TaBiO4 in Pnc2, no. 30, neutral V(Ta), 24 atoms/cell by HSE06 -> theoretical widest gap in the density of states around EF 1.676 eV, theoretical E_LUMO − E_HOMO 0.000 eV; vs measured: undoped TaBiO4 (P-1): band gap = 2.77 eV (powder, UV-visible diffuse reflectance)
Ga5Ti2 in P4/mbm, no. 127, (100) surface plane, d_slab = 4.5 Å by HSE06 -> DOS within ~0.2 eV of EF 0.682 states/eV per atom
In2Sb2Se3Te3 in P1, no. 1, two-dimensional (2D) nanosheet, layer count 1 by rVV10 -> DOS within ~0.2 eV of EF 0.358 states/eV per atom
Ti3Ta2Zr3Si8 in Pm, no. 6 by r2SCAN -> DOS within ~0.4 eV of EF 0.451 states/eV per atom
RbH2SeI in Pmma, no. 51 by r2SCAN -> enthalpy of formation -0.7 eV atom⁻¹
W4VO12 in I4/mmm, no. 139, neutral vanadium-on-tungsten antisite defect, 34-atom simulation cell, with respect to the elemental phases by PBEsol -> defect formation enthalpy ΔHf -0.9 eV
AlSc2Y in P4/mmm, no. 123 by r2SCAN+SOC -> DOS within ~0.4 eV of EF 1.191 states/eV per atom
chalcopyrite AlAgSe2, Rh(Al), 1 of 8 replaced by PBEsol -> net spin magnetic moment per cell 2 μ_B, maximum local spin moment 0.899 μ_B
cubic In2O3, Y(In) (site 2 of 2), 1 of 16 replaced by PBEsol -> energy of substitution -4.7 eV
K2NaBi in P63/mmc, (10-10) surface, 4.9 Å film by MS0 (remark: doubtful: it includes the strain energy of another functional's geometry) -> surface energy per unit area 0.3 J/m2
NiZr2P2 in P63/mmc, no. 194, (10-10) surface plane, d_slab = 9.7 Å by LDA -> DOS within ~0.2 eV of EF 0.419 states/eV per atom
TlMo2O2Cl7 in P-1, Sc substituting for Mo (5-fold site), 1 in 8 by DD-RSH-CAM (remark: doubtful: the result may have an error that comes from the set-up or the analysis) -> maximum local spin moment 0.802 μ_B
SnZn2GeS6 in R3, no. 146 by HSE06+D3 -> mean atomic volume 20 Å³/atom
SrY2Ni4Ga2 in C2/m by r2SCAN -> mean atomic volume 19 Å³/atom
LaYRhCu in F-43m, (110) surface, 9.9 Å film by HSE06 (remark: doubtful) -> DOS within ~0.2 eV of EF 0.682 states/eV per atom
ordered Sn0.75Ge0.25C in Cm, no. 8 by r2SCAN -> average distance from Ge to its 2 nearest neighbors 2.001 Å, average distance from Sn to its 2 nearest neighbors 2.178 Å
MnWVTi in F-43m, no. 216 by PBEsol -> theoretical band-gap energy 0.0 eV
La2PoH4 in R-3m, neutral La vacancy, 49-atom cell, from the pure elements by HSE06 (remark: doubtful: it includes the strain energy of another functional's geometry) -> defect formation enthalpy ΔHf 7.7 eV
Pb4S2SeTe in P4mm, no. 99 by r2SCAN -> mean atomic volume 30 Å³/atom
FeNb8 in Fmmm, no. 69, (010) surface plane, d_slab = 14.5 Å by HSE06 (remark: doubtful: it includes the strain energy of another functional's geometry) -> surface energy per unit area 2.4 J/m2
Al8Fe4U in C2/m, no. 12, In(Al) (12-fold site), 1 of 16 replaced by LDA -> DOS within ~0.4 eV of EF 1.073 states/eV per atom, spin polarisation in the vicinity of the Fermi level 21.57 %, net spin magnetic moment per cell 12.15 μ_B, maximum local spin moment 1.253 μ_B
V2Ni2BaO8 in R-3, no. 148, F(O) (site 2 of 2), 1 of 32 replaced by HSE06 -> theoretical widest gap in the density of states around EF 2.557 eV, theoretical E_LUMO − E_HOMO 2.557 eV, net spin magnetic moment per cell 1 μ_B, maximum local spin moment 1.736 μ_B
NbRbI2Cl4 in P-1, no. 2 by r2SCAN -> shear modulus (VRH average) 3.77 GPa, Hill-averaged Young's modulus 9.95 GPa, Poisson's ratio (Voigt–Reuss–Hill average) 0.321, longitudinal sound speed in the polycrystalline material 2.023 km/s, polycrystalline shear wave velocity 1.039 km/s, Debye temperature (elastic) 106.8 K
PdBaAs in P-6m2, no. 187, (11-20) surface plane, d_slab = 6.5 Å by HSE06 (remark: doubtful: it includes the strain energy of another functional's geometry) -> surface energy per unit area 0.8 J/m2